DFT results

| Crystal | Space group | expt. | Theory | Average volume per atom [Å^3/atom] |
|---|---|---|---|---|
| CaEu2TaO6 | P21/c | - | r²SCAN | 14 |
| Rb2Zr3OF12 | R-3m | volume 14.16 Å³/atom (diffraction) | r²SCAN | 14 |
| Ca4AuGa3 | Pmm2 | - | r²SCAN | 26 |
| MgZr9In2 | P4/mmm | - | r²SCAN | 22 |
| Na3CeSb2Te6 | C2/m | - | r2SCAN+rVV10 | 32 |
| C11H18CdO10 | P-1 | - | r2SCAN+rVV10 | 9 |
| Sb3O(PO4)3 | P21/m | - | r²SCAN | 16 |
| Ta2NbTe4Se2 | P3m1 | - | r2SCAN+rVV10 | 27 |
| RbFe2Te3 | Cmcm | - | r2SCAN+rVV10 | 31 |
| C5H10Cl2CuN4 | P-1 | volume 11.46 Å³/atom (293 K, diffraction) | r2SCAN+rVV10 | 11 |
| Cs3NpO2Cl4 | C2/c | volume 31.91 Å³/atom (diffraction) | r2SCAN+rVV10 | 31 |
| Tl2Sr3Cl8 | C2/m | - | r2SCAN+rVV10 | 35 |
| Fr2LiCrF6 | P-3m1 | - | r2SCAN+U | 18 |
| TlVAsO6 | C2 | - | r²SCAN | 11 |
| Y3Pd7Au2 | R-3m | - | r²SCAN | 19 |
| La4CuN | Pmmn | - | r²SCAN | 30 |